{"compound": "Ru2Pt", "space_group": "Immm", "method": "r2SCAN", "mean atomic volume [Å³ per atom]": 14.1}
{"compound": "Mg2CdZn3O6", "space_group": "Pm", "method": "MACE-MPA-0 (machine-learned potential)", "mean atomic volume [Å³ per atom]": 10.6}
{"compound": "zinc-blende boron monophosphide", "method": "PET-MAD-S 1.6 (machine-learned potential)", "mean atomic volume [Å³ per atom]": 11.7, "lab value": "volume = 11.68 Å³/atom (diffraction)"}
{"compound": "B20 AuBe", "method": "PET-OMAD-S (machine-learned potential)", "mean atomic volume [Å³ per atom]": 12.6, "lab value": "volume = 12.71 Å³/atom (diffraction)"}
{"compound": "InGaNAs", "space_group": "P3m1", "method": "PBE", "mean atomic volume [Å³ per atom]": 19.7}
{"compound": "CaNi2As2", "space_group": "I4/mmm", "method": "PBE", "mean atomic volume [Å³ per atom]": 16.9}
{"compound": "SnSi11", "space_group": "C2", "method": "MACE-MPA-0 (machine-learned potential)", "mean atomic volume [Å³ per atom]": 21.6}
{"compound": "FeGeNi4O8", "space_group": "F-43m", "method": "PBE", "remark": "not the ground state", "mean atomic volume [Å³ per atom]": 10.3}
{"compound": "HfPtGe2", "space_group": "Pmn21", "method": "r2SCAN", "mean atomic volume [Å³ per atom]": 17.9}
{"compound": "Fe2PtPd", "space_group": "Pmmm", "method": "PBEsol", "mean atomic volume [Å³ per atom]": 13.3}
{"compound": "Si", "space_group": "C2/m", "method": "PET-OMAD-S (machine-learned potential)", "mean atomic volume [Å³ per atom]": 20.8, "lab value": "Si (Fd-3m): volume = 20.02 Å³/atom (diffraction)"}
{"compound": "In3AlAs2Sb2", "space_group": "Cm", "method": "PET-OMAD-S (machine-learned potential)", "mean atomic volume [Å³ per atom]": 29.9}
{"compound": "Si6Ge5C", "space_group": "P1", "method": "GFN1-xTB (tight binding)", "mean atomic volume [Å³ per atom]": 22.6}
{"compound": "Se (elemental selenium)", "space_group": "C2", "method": "PET-OMat-S+D3(BJ) (machine-learned potential)", "mean atomic volume [Å³ per atom]": 25.3, "lab value": "Se (P21/c): volume = 30.28 Å³/atom (diffraction)"}
{"compound": "ordered Si0.75Ge0.25", "space_group": "P-4m2", "method": "PBEsol", "mean atomic volume [Å³ per atom]": 20.6}
{"compound": "In3AlGa2S3Se3", "space_group": "Cm", "method": "PET-MAD-S 1.6+D3(BJ) (machine-learned potential)", "mean atomic volume [Å³ per atom]": 25.2}
{"compound": "Sn2Si3Ge3C2", "space_group": "P3m1", "method": "PBE", "mean atomic volume [Å³ per atom]": 19.7}
{"compound": "Zr3Si3N8", "space_group": "R-3m", "method": "PET-OMat-S (machine-learned potential)", "mean atomic volume [Å³ per atom]": 11.1}
{"compound": "Al4Sb3N", "space_group": "P-43m", "method": "PBE", "mean atomic volume [Å³ per atom]": 23.5}
{"compound": "Ta2VC3", "space_group": "I4/mmm", "method": "PET-OMat-S (machine-learned potential)", "mean atomic volume [Å³ per atom]": 10.6}
{"compound": "GaAl5N6", "space_group": "P31m", "method": "PBEsol", "mean atomic volume [Å³ per atom]": 10.6}
{"compound": "Sr2CeSnO6", "space_group": "P4/mmm", "method": "MACE-MPA-0 (machine-learned potential)", "mean atomic volume [Å³ per atom]": 15.6}
{"compound": "InGaSeTe", "space_group": "R3m", "method": "PBE+D3(BJ)", "mean atomic volume [Å³ per atom]": 29.6}
{"compound": "Sr3MgNb2O9 (strontium magnesium niobate)", "space_group": "P-3m1", "method": "PBE", "mean atomic volume [Å³ per atom]": 13.2}